1. triclinic MgCd3Hg3S7 (No. 1), Ga(Hg) (site 1 of 3), 1 of 6 replaced: r²SCAN calculated widest gap near the Fermi level 0.978 eV, calculated gap between filled and empty levels 0.000 eV
2. monoclinic CaAl2O4 (No. 11), Ti(Ca), 1 of 4 replaced: r2SCANh (remark: doubtful) calculated widest gap near the Fermi level 3.275 eV
3. hexagonal Zn3S2Te (No. 186), Se(Te), 1 of 6 replaced: PBEsol calculated widest gap near the Fermi level 0.227 eV, calculated gap between filled and empty levels 0.227 eV
4. orthorhombic CN (No. 58), As(C), 1 of 16 replaced: MVS calculated widest gap near the Fermi level 1.244 eV, calculated gap between filled and empty levels 1.049 eV
5. Ge2Si5 (I-4m2): evGW@r2SCAN calculated widest gap near the Fermi level 0.941 eV, calculated gap between filled and empty levels 0.941 eV
6. AlPSSe3 (P1), Sb substituting for S, 1 in 8: r2SCAN+D4 calculated widest gap near the Fermi level 0.990 eV, calculated gap between filled and empty levels 0.990 eV
7. monoclinic GeSH2 (No. 8): r2SCAN0 calculated widest gap near the Fermi level 3.996 eV, calculated gap between filled and empty levels 3.996 eV
8. rock-salt YN (Fm-3m), Zr substituting for Y, 1 in 27: r2SCAN+D3(BJ)+SOC calculated widest gap near the Fermi level 0.535 eV, calculated gap between filled and empty levels 0.000 eV; vs experiment: undoped YN (Fm-3m): band gap = 1.5 eV
9. LaCrO3 (R-3c), Sn substituting for Cr, 1 in 8: vdW-DF2 (remark: doubtful: the moment doesn't fit the electron count, so bands are partly filled on this k-mesh) calculated widest gap near the Fermi level 1.404 eV, calculated gap between filled and empty levels 0.000 eV; vs experiment: undoped LaCrO3 (orthorhombic, Pnma): optical gap = 3.4 eV (optical measurement)
10. monoclinic Mg3Y2Si3N8 (No. 6): HSE06 calculated widest gap near the Fermi level 2.362 eV, calculated gap between filled and empty levels 2.362 eV
11. monoclinic Cs2CaCd2O4 (No. 12), N(O) (6-fold site), 1 of 12 replaced: PBEsol calculated widest gap near the Fermi level 0.465 eV, calculated gap between filled and empty levels 0.465 eV
12. Pb2SnS2Te (P3m1), neutral S interstitial, 36-atom cell: LDA calculated widest gap near the Fermi level 0.510 eV, calculated gap between filled and empty levels 0.510 eV
13. tetragonal KTl2TaSe4 (No. 121), Tl(Ta)[0], 32-atom supercell: PBE0-1/3 calculated widest gap near the Fermi level 2.291 eV
14. triclinic Ag3AsO4 (No. 2), V(O)[0] (site 2 of 4), 32-atom supercell: r2SCANh calculated widest gap near the Fermi level 1.765 eV, calculated gap between filled and empty levels 1.765 eV; vs experiment: undoped Ag3AsO4 (P-43n): band gap = 1.55 eV (powder, diffuse reflectance)
15. Zr2S3Se (C2/m), Te substituting for Se, 1 in 6: rVV10 calculated widest gap near the Fermi level 0.409 eV, calculated gap between filled and empty levels 0.409 eV
16. orthorhombic Ag3AsS4 (No. 31), Br(S) (site 1 of 3), 1 of 16 replaced: LDA (remark: doubtful) calculated widest gap near the Fermi level 0.561 eV
17. monoclinic LiSrBO3 (No. 14), Si(B), 1 of 4 replaced: DD-PBE0 calculated widest gap near the Fermi level 4.135 eV, calculated gap between filled and empty levels 4.135 eV, net spin moment of the cell 1 μB, largest spin moment on one atom 0.182 μB; vs experiment: LiSrBO3 (P21/c): optical gap = 5.81 eV (powder, sol-gel phosphor host, Gd-doped samples studied, diffuse reflectance)
18. wolframite-type ScTaO4 (No. 13): HSE06 calculated widest gap near the Fermi level 5.835 eV, calculated gap between filled and empty levels 5.835 eV
19. trigonal Ga5Al3Te3Se5 (No. 156), Fe(Ga) (site 4 of 5), 1 of 15 replaced: DD-r2SCANH (remark: doubtful) calculated widest gap near the Fermi level 0.647 eV
20. orthorhombic TiWO5 (No. 25), Ga(Ti), 25% Ga doping: TASK calculated widest gap near the Fermi level 1.024 eV, calculated gap between filled and empty levels 0.000 eV
21. orthorhombic Cs3Ag2Cl3Br2 (No. 69), I(Cl) (next to 6 Cs), 1 of 9 replaced: DD-r2SCANH calculated widest gap near the Fermi level 4.873 eV, calculated gap between filled and empty levels 4.873 eV
22. Na2Ba2UO2S4 (P-1): r²SCAN calculated widest gap near the Fermi level 1.462 eV, calculated gap between filled and empty levels 1.462 eV
23. Mg3HgS4 (Cmmm): HSE06 calculated widest gap near the Fermi level 1.134 eV, calculated gap between filled and empty levels 1.134 eV
24. Cd2HgZnS4 (P1), neutral Zn vacancy, 32-atom cell: HSE06 calculated widest gap near the Fermi level 1.820 eV, calculated gap between filled and empty levels 0.000 eV
25. Hf3Zr2Se10, Sn substituting for Zr in a sheet, 1 in 4: HSE06 calculated widest gap near the Fermi level 0.866 eV, calculated gap between filled and empty levels 0.866 eV
26. beta-AgAlO2, H(O) (2-fold site), 1 of 16 replaced: PBEsol (remark: doubtful: this method may have relaxed the cell to another structure than the given one) calculated widest gap near the Fermi level 1.213 eV; vs experiment: undoped AgAlO2 (Pna21): band gap = 2.83 eV
27. Al3NP2 (P-4m2), Te substituting for P (site 3 of 3), 1 in 16: HSE06 calculated widest gap near the Fermi level 0.632 eV, calculated gap between filled and empty levels 0.000 eV
28. orthorhombic CdZn2Te3 (No. 36), Bi(Te) (next to 1 Cd and 3 Zn), 1 of 18 replaced: HSE06 calculated widest gap near the Fermi level 1.325 eV, calculated gap between filled and empty levels 0.000 eV, largest spin moment on one atom 0.197 μB
29. K2AgCoH6 (P-3m1), neutral Ag-on-K antisite, 30-atom cell: HSE12 calculated widest gap near the Fermi level 3.496 eV, calculated gap between filled and empty levels 3.496 eV
30. tetragonal Na2CdTiO4 (No. 82), N(O), 1 of 16 replaced: HISS calculated widest gap near the Fermi level 3.402 eV, calculated gap between filled and empty levels 3.402 eV, net spin moment of the cell 1 μB, largest spin moment on one atom 0.700 μB
31. monoclinic InGaAlP3 (No. 4), Tl(In), 1 of 8 replaced: HSE06 calculated widest gap near the Fermi level 2.065 eV, calculated gap between filled and empty levels 2.065 eV
32. monoclinic ZnP2: sX-LDA calculated widest gap near the Fermi level 1.022 eV, calculated gap between filled and empty levels 1.022 eV; vs experiment: band gap = 1.6 eV (beta, monoclinic, exciton optical spectroscopy)